First-principles data

compound; symmetry; measured; functional; result
Pt2OS; P-4m2; -; HSE06; "theoretical smallest direct gap 1.45 eV; theoretical Eg^SOC 1.10 eV; ρ 11.83 g cm⁻³; energy relative to the most stable decomposition products 79 meV per atom"
Ba2AgAsSe; P63/mmc; -; HSE06; "theoretical smallest direct gap 1.15 eV; theoretical Eg^SOC 1.04 eV; ρ 5.69 g cm⁻³; energy relative to the most stable decomposition products 2 meV per atom"
GaAlO3; Pna21; GaAlO3 (alloy, R-3c): band gap 6.45 eV (film, XPS energy-loss onset); r2SCAN+rVV10; theoretical smallest direct gap 4.38 eV
FeGaAlSe4; P3m1; -; HSE06; "theoretical smallest direct gap 1.67 eV; theoretical Eg^SOC 1.43 eV"
AgNb2Se4; Cmce; -; HSE06; theoretical smallest direct gap 0.47 eV
Mg3Al4O9; P-1; -; HSE06; "theoretical smallest direct gap 6.66 eV; energy relative to the most stable decomposition products 41 meV per atom"
Zr2TeO6; P21/c; -; r2SCAN; theoretical smallest direct gap 3.53 eV
mercury(II) molybdate (HgMoO4); C2/c; -; HSE06; theoretical smallest direct gap 3.84 eV
Ca4Ga6O12(O2); Fmm2; -; HSE06; "theoretical smallest direct gap 4.24 eV; theoretical Eg^SOC 4.24 eV; ρ 3.51 g cm⁻³; energy relative to the most stable decomposition products 24 meV per atom"
GdCu8Cd3InGe3Te4Se12; Pm; -; HSE06; theoretical smallest direct gap 0.97 eV
thallium uranate (Tl2UO4); Cmce; -; HSE06; theoretical smallest direct gap 3.31 eV
Cm3TaO7; Ama2; -; HSE06; theoretical smallest direct gap 4.52 eV
Cd5SeS4; R3m; -; HSE06; "theoretical smallest direct gap 1.71 eV; theoretical Eg^SOC 1.59 eV"
BeGaPTe; R3m; -; HSE06; "theoretical smallest direct gap 2.11 eV; theoretical Eg^SOC 1.79 eV"
Y3Ga3Ir2O12; Ia-3d; -; r2SCAN; theoretical smallest direct gap 1.97 eV
AuGaTe2; I-42d; -; HSE06; theoretical smallest direct gap 0.25 eV
Cs4PbSnGe2; I-4; -; HSE06; "theoretical smallest direct gap 1.16 eV; theoretical Eg^SOC 1.05 eV"
B2AsPS6; R3; -; HSE06; "theoretical smallest direct gap 3.55 eV; theoretical Eg^SOC 3.18 eV"
barium ozonide (BaO6); C2/m; -; r2SCAN+rVV10; theoretical smallest direct gap 1.52 eV
Ge2Se3S; I212121; -; HSE06; theoretical smallest direct gap 2.15 eV
BeAu2O4; P4/nmm; -; HSE06; "theoretical smallest direct gap 3.17 eV; theoretical Eg^SOC 3.04 eV"
CsGaTe2; I4/mcm; -; HSE06; "theoretical smallest direct gap 2.19 eV; theoretical Eg^SOC 1.39 eV"
Ag7MnGaSn3Te4Se8; P1; -; HSE06; theoretical smallest direct gap 1.04 eV
KNbO2; P63/mmc; -; HSE06; "theoretical smallest direct gap 2.27 eV; theoretical Eg^SOC 1.83 eV"